Calculated properties

DFT (PBEsol) predicts that rhombohedral GeTe (biaxially strained by -2.4% in the (10-10) plane) has a strain energy of 5.005 meV per atom and a mean in-plane stress σ_∥ (positive = tensile) of -1.669 GPa.
DFT (PBE) predicts that Ge2Si3 (space group No. 160) (biaxially strained by +2.4% in the (0001) plane) has a calculated minimum vertical band gap of 0.393 eV.
DFT (PBE) predicts that intermetallic NbMoCo6 (space group No. 187) (-2.25% uniaxial strain parallel to [0001]) has a V/N of 12 Å3/atom.
r2SCAN meta-GGA gives intermetallic Zr2PtNiSn2 (space group No. 160) (-1.5% uniaxial strain parallel to [1-100]) a calculated minimum vertical band gap of 1.178 eV.
MACE-MPA-0 (machine-learned potential) predicts that intermetallic Ta2VMn (space group No. 10) has a lowest ω_opt(Γ) (< 0 if imaginary) of 101.7 cm-1.
GW (G0W0@PBE) predicts that YNbO4 (yttrium niobium oxide) (space group No. 65) (at a pressure of 7.5 GPa) has a calculated band-gap energy of 3.7 eV. When YNbO4 (monoclinic fergusonite, C2/c) at ambient pressure is measured, the band gap is 4.56 eV (powder, 300 K, diffuse reflectance).
GFN1-xTB (tight binding) predicts that In6P5As (space group No. 6) has a shear modulus (VRH average) of 20.52 GPa and a Young's modulus E in the Hill approximation of 55.73 GPa.
LAK predicts that alpha-Al has a V/N of 16 Å3/atom. Experimentally, Al (Fm-3m) has a volume of 16.60 Å³/atom (diffraction).
DFT (PBE) gives Mg3MnTe4 (space group P-4m2) (+2.25% biaxial strain in the (001) plane) a lattice parameter along the a axis of 4.664 Å, a lattice parameter c of 12.50 Å, a theoretical density of 3.897 g cm⁻³, a ⟨d_NN⟩ of 2.796 Å, a shortest Mg–neighbor distance in the first coordination shell of 2.826 Å and a distance from magnesium to the furthest atom in its first coordination sphere of 2.832 Å.
r2SCAN meta-GGA gives intermetallic Ca3Pb (space group No. 221) (+1.6% uniaxial strain parallel to [001]) (remark: doubtful: differences from other cells or methods may come from unequal k-meshes, smearings or other settings) a V/N of 32 Å3/atom.
DFT (PBE) gives TaVS5 (space group I4mm) a heat of formation of -0.4 eV/atom.
Stillinger-Weber (force field) gives Cd4HgSe5 (cadmium mercury selenide) (space group No. 119) (biaxially strained by +1% in the (100) plane) a V/N of 28 Å3/atom.
MS2 gives SrPbHf2O6 (strontium lead hafnium oxide) (space group No. 123) a calculated band-gap energy of 3.4 eV.
PBE0@PBE gives CsH2PO3Te (space group No. 8) a calculated minimum vertical band gap of 4.474 eV.
DFT (PBE) predicts that InAlPSb (space group No. 156) has a bulk modulus of 52 GPa.
MACE-MPA-0 (machine-learned potential) predicts that Sr2HfTiO6 (space group P4/m) (-0.75% biaxial strain in the (001) plane) has a V/N of 13 Å3/atom.